First-principles data

| Compound | Symmetry | Case | experiment | Theory | Remark | Result |
|---|---|---|---|---|---|---|
| Hf3CuAl3Si2 | P-62m | - | - | MACE-MPA-0 (machine-learned potential) | - | incompressibility 148 GPa |
| monoclinic Sr6AuN | #12 | - | - | DFT-r2SCAN | - | softest optical mode frequency at q = 0 (negative if unstable) 51.41 1/cm |
| tetragonal B2NP | #115 | (001) in-plane biaxial strain of +2.4%, no out-of-plane cell relaxation | - | DFT-PBEsol | - | avg. NN distance rNN 1.759 angstrom; shortest N–neighbor distance in the first coordination shell 1.709 angstrom; d_max from N to its first coordination shell 1.709 angstrom |
| tetragonal TaNbRu4Pt2 | #139 | - | - | DFT-r2SCAN | - | unit-cell parameter a 5.540 angstrom; lattice parameter c 7.694 angstrom; mass per unit volume 15.03 g/cm³; avg. NN distance rNN 2.745 angstrom |
| monoclinic CaBiS2Br | #12 | - | - | WC | - | theoretical Eg 1.87 eV |
| Si6GeCSn4 | C2 | +2.4% biaxial strain in the (001) plane, other dimensions held | - | TPSS | - | theoretical Eg 0.00 eV |
| monoclinic La2HfZrO7 | #8 | - | - | DFT-PBEsol | - | softest optical mode frequency at q = 0 (negative if unstable) 78.68 1/cm; one-third of the trace of the high-frequency dielectric tensor 3.824; n∞ (orientational average) 1.956 |
| LaFe2C2 | I4/mmm | +4.5% biaxial strain in the (001) plane, other dimensions held | - | MACE-MPA-0 (machine-learned potential) | - | softest optical mode frequency at q = 0 (negative if unstable) 60.94 1/cm |
| orthorhombic LaPtNi | #74 | - | - | DFT-r2SCAN | - | mass per unit volume 11.92 g/cm³; avg. NN distance rNN 2.795 angstrom; unit-cell parameter a 5.296 angstrom; b-axis lattice constant 5.535 angstrom; lattice parameter c 7.464 angstrom; average Pt-site bond length (6 nearest neighbors) 2.705 angstrom |
| tetragonal Sc2AuIn | #123 | at a pressure of 2 GPa | - | DFT-r2SCAN | doubtful | Fermi velocity averaged over the Fermi surface 3.836 10⁵ m/s |
| Y2Ni4Ge2SbAs | Amm2 | - | - | DFT (LDA) | doubtful: it includes the strain energy of another functional's geometry | E_f -0.77 eV per atom |
| monoclinic BaSr2NiO4 | #15 | at a pressure of 2.5 GPa | - | DFT-HSE06 | - | theoretical Eg 3.20 eV |
| trigonal Li2Nb2Se3S | #156 | +3% [11-20] uniaxial strain | - | DFT (LDA) | - | theoretical lowest direct bandgap 1.052 eV |
| akimotoite (MgSiO3) | #148 | - | - | rev-vdW-DF2 | - | relative energy vs. the Cmcm polymorph -128.1 meV/atom |
| tetragonal Cu2HgSiS4 | #121 | - | - | TASK | - | electron effective mass 0.25 m_0 |
| trigonal Be3Mn3Se4Te2 | #156 | - | - | r2SCAN+rVV10 | not the ground state | E_f -0.63 eV per atom |
| Al2Ru | P4/mmm | - | - | DFT-r2SCAN | - | incompressibility 174 GPa |
| trigonal MgLaAg2Hg2 | #164 | - | - | DFT-r2SCAN | - | E_f -0.31 eV per atom |
| triclinic Ba2CaB2Se4O2 | #2 | - | - | DFT-r2SCAN | - | electron effective mass 0.84 m_0 |
| trigonal Pt4S2Se5Te | #156 | (0001) in-plane biaxial strain of +1% | - | sX-LDA | - | theoretical Eg 0.00 eV |
| Li3NbO4 | I4/mmm | at 4.5 GPa | - | HISS+SOC | - | theoretical Eg 3.30 eV |
| orthorhombic VMo | #65 | - | - | DFT (LDA) | - | E_f -0.10 eV per atom |
| orthorhombic In3SbTe2 | #71 | - | - | DFT-r2SCAN | - | unit-cell parameter a 4.373 angstrom; b-axis lattice constant 6.144 angstrom; lattice parameter c 13.12 angstrom; mass per unit volume 6.797 g/cm³; avg. NN distance rNN 3.046 angstrom; shortest In–neighbor distance in the first coordination shell 3.018 angstrom |
| rhombohedral BeCdZn2S4 | #160 | (0001) in-plane biaxial strain of +1.5% | - | TPSS | - | theoretical Eg 1.98 eV |
| MgPb2Zn2Se5 | I-4m2 | - | - | DFT-PBEsol | doubtful | one-third of the trace of the high-frequency dielectric tensor 8.080; n∞ (orientational average) 2.842 |
| monoclinic CdHgZn2S4 | #8 | +1.5% [010] uniaxial strain | - | DFT-r2SCAN | - | unit-cell parameter a 14.63 angstrom; b-axis lattice constant 4.023 angstrom; lattice parameter c 6.900 angstrom; mass per unit volume 5.257 g/cm³; avg. NN distance rNN 2.394 angstrom; shortest S–neighbor distance in the first coordination shell 2.320 angstrom |
| HfW2VC4 | P4/mmm | - | - | TM | - | E_f -0.30 eV per atom |
| Pd2InAl | P4/mmm | - | - | DFT-PBEsol | - | cell volume per atom 15.6 Å³ per atom |
| orthorhombic MnB2 | #65 | - | MnB2 (P6/mmm): band gap 0 eV (a metal, no gap) | OFR2 | not the ground state | theoretical Eg 0.00 eV |
| tetragonal V2NiSi2 | #127 | lattice parameters set to Ti2NiSi2 values | - | DFT-PBEsol | - | electronic density of states near the Fermi level (within about 0.2 eV) 0.965 states/eV per atom |
| tetragonal GeO2 | - | (110) in-plane biaxial strain of -2.25%, no out-of-plane cell relaxation | unstrained GeO2 (P42/mnm): static permittivity 14.5 (single crystal, in the basal plane, infrared reflectance) | DFT-r2SCAN | - | static εr 11.8 |
| tetragonal Ta5NbN6 | #139 | - | - | DFT-r2SCAN | - | electronic density of states near the Fermi level (within about 0.4 eV) 0.631 states/eV per atom; largest normal-mode wavenumber at the simulation cell's Brillouin-zone center 655.5 1/cm |